Calculated properties

Task: estimate the DFT (r2SCAN) result for the (0001) surface plane of SnGe [R-3m] (21.2 Å thick hydrogen-passivated film).
Answer: E_vac − E_CBM 4.37 eV

Q: What does DFT (PBE) give for ScIn3O6 [R3]?
A: The mean clamped-ion dielectric constant is 4.873 and the mean long-wavelength refractive index is 2.208.

Q: What does DFT (PBEsol) give for rutile tungsten dioxide (remark: doubtful: it includes the strain energy of another functional's geometry)?
A: The ΔHf is -1.96 eV per atom.
Experiment gives WO2 (P21/c) a formation enthalpy of -589.6 kJ/mol (298 K, Kubaschewski thermochemical tables).

Q: What does DFT (PBEsol) give for a (001) slab of CuSr2O4 (approximately 12 Å thick, indexed in the ordered unit cell, with Ba on the outermost Sr sites)?
A: The vacuum work function is 3.22 eV.

Task: estimate the AM05 result for a neutral Be vacancy in wurtzite BeTe [P63mc] (48-atom cell) (remark: doubtful).
Answer: net spin magnetic moment per cell 0.442 μB and largest on-site spin moment 0.042 μB

Task: estimate the DFT (PBEsol) result for the (11-20) surface plane of SnSi5 [P3m1] (4.0 Å thick hydrogen-passivated film).
Answer: surface energy referenced to the bulk and molecular H2 0.144 J m⁻²

Q: What does DFT (r2SCAN) give for the (110) surface of cristobalite-like GeSe2 [I-42d] (14.3 Å film) (remark: doubtful: it includes the strain energy of another functional's geometry)?
A: The surface energy γ is 0.49 J m⁻².

Task: estimate the DFT (LDA) result for AlGaBi2O6 [R3].
Answer: calculated max. energy gap near EF 2.939 eV and calculated E_gap (HOMO-LUMO) 2.939 eV

Q: What does DFT (PBEsol) give for ReCrO4 [P-43m]?
A: The incompressibility is 85 GPa.

Q: What does r2SCAN+D3(BJ) give for the (11-20) surface of KYS2 [R-3m] (10.1 Å film)?
A: The calculated minimum direct energy gap is 2.389 eV.

Q: What does DFT (PBE) give for Ru3OsP8 [C2/m] (remark: doubtful: it includes the strain energy of another functional's geometry)?
A: The ΔHf is -0.60 eV per atom.

Q: What does DFT (r2SCAN) give for Zr6ScMgSi8 [C2] (remark: doubtful: it includes the strain energy of another functional's geometry)?
A: The ScZr3Si4–MgZr3Si4 mixing energy (Imm2 endmembers as reference) is 7.667 meV/atom.

Q: What does r2SCAN+D3(BJ) give for MoWS4 [Cm]?
A: The a is 12.45 Å, the b is 3.172 Å, the length of lattice vector c is 5.495 Å, the density is 6.312 g cm⁻³, the mean nearest-neighbour (NN) spacing is 2.400 Å and the lattice parameter β (conventional cell) is 98.46 deg.

Q: What does HSE06@PBE give for a (11-20) slab of SrBaO2 (≈8-Å-thick layer, film plane {110} in the underlying cubic frame, outermost Ba exchanged for Mg)?
A: The E_vac − E_CBM is 1.93 eV.

Task: estimate the DFT (PBEsol) result for the (010) surface plane of Ga3NPAs [Cm] (t_film = 7.3 Å).
Answer: E_vac − E_CBM 3.86 eV

Task: estimate the DFT (PBE) result for the (100) surface plane of NiCoFe2 [I4/mmm] (t_film = 5.5 Å).
Answer: surface energy γ 2.38 J m⁻²

Q: What does DFT (PBEsol) give for fcc copper?
A: The a is 3.569 Å.
In the lab, it shows a = 3.608 Å (fcc, polycrystal, electrodeposited, 99.8% pure).

Task: estimate the DFT (r2SCAN) result for the (001) surface plane of B20 chromium monosilicide (t_film = 9.1 Å) (remark: doubtful).
Answer: vacuum work function 4.43 eV
In the lab, CrSi (P213) shows a work function of 3.47 eV (298 K).

Q: What does HSE06@PBE give for the (001) surface plane of hafnium oxide (HfO2) [Pbca] (t_film = 15.3 Å)?
A: The calculated band-gap energy is 5.43 eV.
Experimentally, HfO2 (phase not stated) has a band gap of 6.0 eV (gate dielectric).

Task: estimate the DFT (PBEsol) result for SnSiGe2 [Pmm2].
Answer: calculated E_gap (HOMO-LUMO) 0.000 eV

Q: What does PBE+D3(BJ) give for the (001) surface plane of tetragonal lanthanum dicarbide (t_film = 13.1 Å) (remark: doubtful: it includes the strain energy of another functional's geometry)?
A: The surface energy γ is 1.05 J m⁻².

Q: What does DFT (PBEsol) give for the (11-20) surface plane of RuMo [P-6m2] (t_film = 5.5 Å)?
A: The DOS within ~0.2 eV of EF is 1.158 states/eV per atom.

Q: What does DFT (r2SCAN) give for Ga4In7AlAs12 [P1] (remark: doubtful: it includes the strain energy of another functional's geometry)?
A: The ΔHf is -0.39 eV per atom.

Task: estimate the DFT (PBE) result for the (100) surface plane of NbTa5 [P2/m] (t_film = 5.7 Å) (remark: doubtful).
Answer: density of states at the Fermi level 1.111 states/eV per atom

Task: estimate the DFT (PBEsol) result for tantalum pentoxide (Ta2O5) [Pmmn].
Answer: ΔHf -2.85 eV per atom
When Ta2O5 (phase not stated) is measured, the formation enthalpy is -486 kcal/mol, or -3.011 eV/atom (298 K).

Task: estimate the DFT (r2SCAN) result for the (010) surface of GaAlS3 [Cc] (9.6 Å film).
Answer: surface energy γ 0.56 J m⁻²

Q: What does GFN1-xTB (tight binding) give for WNbSe2S2 [Pm]?
A: The DOS within ~0.4 eV of EF is 0.547 states/eV per atom and the NbWS4–NbWSe4 mixing energy (Pm endmembers as reference) is -26.65 meV/atom.

Task: estimate the hybrid DFT (HSE06) result for the (010) surface plane of H-lanthanum borate [P2_1/m] (t_film = 10.3 Å).
Answer: calculated minimum direct energy gap 5.492 eV

Task: estimate the DFT (r2SCAN) result for AlLu3O6 [R-3].
Answer: hole conductivity effective mass (directional harmonic mean) 2.076 m₀, VRH shear modulus G 80.58 GPa, VRH Young's modulus 209.9 GPa, elastic stiffness coefficient c11 312.1 GPa, elastic stiffness coefficient c12 109.8 GPa and elastic stiffness coefficient c13 130.1 GPa

Q: What does DFT (PBEsol) give for N at the O position (N_O) in potassium tantalate (KTaO3) [Pm-3m] (with 8.33% nitrogen)?
A: The net spin magnetic moment per cell is 1 μB and the largest on-site spin moment is 0.483 μB.

Q: What does PBE+D3(BJ) give for an atomically thin sheet of 1T-tin diselenide [P-3m1] (4L)?
A: The E_vac − E_CBM is 5.26 eV.
Experimentally, SnSe2 (P-3m1) has an electron affinity of 5.18 eV (n-type).

Q: What does DFT (r2SCAN) give for the (010) surface plane of aluminum tantalate (AlTaO4) [Pbcn] (t_film = 16.9 Å)?
A: The E_vac − E_CBM is 3.55 eV.